DFT results

Crystal; Symmetry; System; Theory; Calculated band gap [eV]; measured
hexagonal TaTiN2; P-6m2, No. 187; -; DFT (PBEsol); 0.00; -
trigonal GaIn3Te2S2; P3m1, No. 156; -; rev-vdW-DF2; 0.21; -
monoclinic AlGaSe3; Cc, No. 9; -; r2SCAN0; 3.18; -
ScInO3; P3m1; 1 + 1 superlattice; HSE06 hybrid DFT; 3.65; -
NaSbSe2; Pmmn; -; HSE06@PBE; 0.44; NaSbSe2 (Fm-3m): band gap 1.3 eV (298 K, approximate)
cubic PbCdCs2F6; Fm-3m, No. 225; (1,1) superlattice; DFT (PBEsol); 3.56; -
monoclinic CoMnAs2P2; P2/m, No. 10; (1,1) superlattice; DFT-LDA; 0.00; -
rock-salt TiN; Fm-3m, No. 225; -; LAK; 0.00; band gap 0 eV (rock-salt (B1), a metal, no gap)
monoclinic Al4N2PAs; Pm, No. 6; -; r2SCAN meta-GGA; 0.00; -
cubic ordered Si0.5Ge0.5O2; F-43m, No. 216; -; HSE06@PBE; 6.23; -
WSSe; -; isolated sheet, bilayer, parallel stacking, Se over W; HSE06@PBE; 1.48; -
ordered In0.5Ga0.5Se; -; isolated sheet, parallel-stacked bilayer, Se on top of Se; DFT-LDA; 1.28; -
trigonal AlGa2As3; P3m1, No. 156; -; HSE06@PBE; 1.46; -
orthorhombic ordered SnSe0.5S0.5; Pmc21, No. 26; (1,1) superlattice; B3PW91; 1.55; -
rhombohedral Ga2SbBi; R3m, No. 160; -; DFT (PBE); 0.00; -
tetragonal ZnPtY; I4mm, No. 107; -; DFT (PBE); 0.00; -
CuPt-ordered GaAs0.5Sb0.5; -; -; HSEsol; 0.00; GaAs0.5Sb0.5 (alloy, F-43m): band gap 0.81 eV
orthorhombic PtTiSi2; Pmn21, No. 31; -; optB88-vdW; 0.00; -
tetragonal GaAlPAs; P-4m2, No. 115; (2,2) superlattice; GLLB-SC; 2.10; -
rhombohedral W3Ta; R-3m, No. 166; -; DFT-LDA; 0.00; -
1T-SnSSe; -; -; GW (G₀W₀@PBE); 1.29; SnSSe (alloy, P-3m1): band gap 1.59 eV (nanostructure, diffuse reflectance)
monoclinic SnZrO4; P21/c, No. 14; -; HSE06@PBE; 4.43; -
GaAlAs2; P3m1; -; HSE06 hybrid DFT; 1.62; -
anatase HfO2; -; -; HSE03; 5.89; HfO2 (phase not stated): band gap 5.8 eV (approximate)
ordered In0.5Ga0.5Te; -; isolated sheet, bilayer, one layer rotated by 180°, Te directly above In; HSE06@PBE; 1.27; -
rhombohedral NbTaLi2O6; R3, No. 146; -; HSE06@PBE; 5.54; -
CuPt-ordered In0.5Al0.5P; -; -; PBEsol0; 2.66; In0.5Al0.5P (zincblende random alloy, F-43m): smallest direct gap 2.6 eV (film, low-temperature optical absorption)
ZnCdC2O6; R-3; 1 + 1 superlattice; HSE06@PBE; 5.28; -
hexagonal MoReW2Se8; P-6m2, No. 187; (1,1) superlattice; r2SCAN+rVV10; 0.00; -
WSeTe; -; isolated sheet, 180°-twisted bilayer with Te in the hollow position; HSE06@PBE; 1.37; -
Li2Mg2BiAs; P21/m; 2 + 2 superlattice; r2SCAN+rVV10; 0.00; -
Mn2AsP; Pmc21; 1 + 1 superlattice; WC; 0.00; -